Simulation summary

Within PET-OMat-S (machine-learned potential), MgZnO2 (R-3m) (remark: without LO-TO splitting) is found to have a highest optical phonon frequency at Γ of 520 cm^-1.

Within PBEsol, NbVO5 (Cm) (-3.6% (001) biaxial strain, out-of-plane dimension fixed) (remark: doubtful) is found to have a hole conductivity effective mass (directional harmonic mean) of 1.956 m0.

Within PET-MAD-S 1.6 (machine-learned potential), NaAgClI (P4/mmm) is found to have a lowest ω_opt(Γ) (< 0 if imaginary) of -57.10 cm^-1.

V2Ti2O7 (Ima2) was studied in PBE+U, where its average volume per atom equals 12.4 Å³ per atom.

Within PBE, Fe4CoPdNi2 (Amm2) ((001)-plane biaxial strain: +4.5%) is found to have an average DOS within approximately ±0.2 eV of the Fermi level of 0.954 states/eV per atom, an electron spin polarization in an energy window around EF of -70.23 % and a highest spin magnetic moment among all atomic sites of 2.937 μ_B.

CsCu3S2 (P-3m1) (-4.5% uniaxial strain along [1-100]) was studied in HSE06, where its computed Eg (direct) equals 2.534 eV.

Within LDA, In2AlPAs2 (Cm) (+0.8% uniaxial strain parallel to [010]) is found to have a longest center-to-vertex distance in the Al coordination polyhedron of 2.464 Å and a strain averaged over the two transverse directions of -0.226 %.

rhombohedral barium titanate (R3m) was studied in revPBE, where its computed energy band gap equals 2.25 eV. As measured, BaTiO3 (perovskite, P4mm) has a band gap of 3.22 eV.

bcc bismuth was studied in PET-OMAD-S (machine-learned potential), where its average volume per atom equals 29.9 Å³ per atom. Experiment gives Bi (R-3m) a volume of 35.38 Å³/atom (diffraction).

rutile vanadium dioxide was studied in PBEsol, where its magnetic moment per atom equals 0.33 Bohr magnetons per atom.

Within PBEsol, LaYSc2O6 (P-3m1) is found to have a hole conductivity effective mass (directional harmonic mean) of 1.611 m0.

BaSrF4 (P4/mmm) was studied in HSE06@PBE, where its computed energy band gap equals 8.51 eV.

Fe (I4/mmm) (+2% biaxial strain in the (001) plane, other dimensions held) was studied in vdW-DF-C09, where its average DOS within approximately ±0.4 eV of the Fermi level equals 1.405 states/eV per atom and its highest spin magnetic moment among all atomic sites equals 1.532 μ_B. As measured, unstrained Fe (γ (fcc)) has an ordered moment of 0.7 μB (for Fe, precipitates in fcc copper, 1.5-4.6 K, neutron diffraction).

Fe6AgSn4 (R-3m) was studied in PBEsol, where its average volume per atom equals 15.3 Å³ per atom.

KCrP2S7 (C2) was studied in HSE06, where its computed energy band gap equals 2.94 eV.

orthorhombic cesium tin bromide was studied in MACE-MPA-0 (machine-learned potential), where its formation energy from the elements equals -1.38 eV atom⁻¹.